{"formula": "LuAu2", "sg": "I4/mmm", "xc": "DFT (PBEsol)", "θD^el [K]": 216.4}
{"formula": "ZrWC (zirconium tungsten carbide)", "sg": "P3m1", "xc": "r2SCAN meta-GGA", "θD^el [K]": 422.9}
{"formula": "TaRuRhTi", "sg": "P4mm", "xc": "DFT (PBEsol)", "θD^el [K]": 365.9}
{"formula": "intermetallic IrCu", "sg": "P4/mmm", "xc": "DFT (PBE)", "θD^el [K]": 300.1}
{"formula": "intermetallic NbCo2Ga", "sg": "P4/mmm", "xc": "DFT (PBEsol)", "θD^el [K]": 448.2}
{"formula": "Ca4S3O", "sg": "Pm-3m", "xc": "PET-MAD-S 1.6 (machine-learned potential)", "θD^el [K]": 501.9}
{"formula": "ordered In0.75Al0.25P", "sg": "P-4m2", "xc": "DFT (PBEsol)", "θD^el [K]": 328.9}
{"formula": "Mo2CSi", "sg": "P-6m2", "xc": "DFT (PBEsol)", "θD^el [K]": 644.6}
{"formula": "intermetallic MgSc", "sg": "R-3m", "xc": "PET-OMAD-S (machine-learned potential)", "θD^el [K]": 354.1}
{"formula": "ordered CuI0.5Cl0.5", "sg": "P-4m2", "xc": "PET-OMAD-S (machine-learned potential)", "θD^el [K]": 189.9}
{"formula": "ordered Sc0.25Ga0.5Al0.25N", "sg": "P-42m", "xc": "DFT (PBEsol)", "θD^el [K]": 582.0}
{"formula": "Ga2AlAs3", "sg": "I-4m2", "xc": "PET-OMAD-S (machine-learned potential)", "θD^el [K]": 325.1}
{"formula": "ilmenite MgSnO3", "xc": "DFT (PBEsol)", "θD^el [K]": 553.8}
{"formula": "HgMgS2", "sg": "P3m1", "xc": "DFT (PBEsol)", "θD^el [K]": 207.8}
{"formula": "ZnTe (zinc telluride)", "sg": "R3m", "expt.": "ZnTe (F-43m): Debye temperature 223 K", "xc": "PET-OMAD-S (machine-learned potential)", "θD^el [K]": 221.6}
{"formula": "Sc2SN", "sg": "P4/mmm", "xc": "DFT (PBEsol)", "θD^el [K]": 695.5}
{"formula": "SrWS4", "sg": "I41/a", "xc": "DFT (PBEsol)", "θD^el [K]": 184.9}
{"formula": "ordered AlAs0.5P0.5", "sg": "P-4m2", "xc": "DFT-LDA", "θD^el [K]": 450.2}
{"formula": "potarite (PdHg)", "xc": "DFT (PBEsol)", "θD^el [K]": 207.8}
{"formula": "GaSb (gallium antimonide)", "case": "+2% strain applied along the [001] axis", "expt.": "unstrained GaSb (F-43m): Debye temperature 265 K", "xc": "DFT (PBEsol)", "θD^el [K]": 253.2}
{"formula": "ordered Nb0.5Ta0.5", "sg": "Pm-3m", "expt.": "Nb0.5Ta0.5 (alloy, Im-3m): Debye temperature 260 K (calorimetric, low-temperature specific heat)", "xc": "r2SCAN meta-GGA", "θD^el [K]": 253.0}
{"formula": "ordered In0.5Ga0.5P0.5As0.5", "sg": "R3m", "xc": "DFT-LDA", "θD^el [K]": 316.7}
{"formula": "intermetallic NiAl2", "sg": "Cmcm", "xc": "DFT (PBEsol)", "θD^el [K]": 369.1}
{"formula": "intermetallic TiCoCuAl", "sg": "P4mm", "xc": "DFT (PBEsol)", "θD^el [K]": 474.8}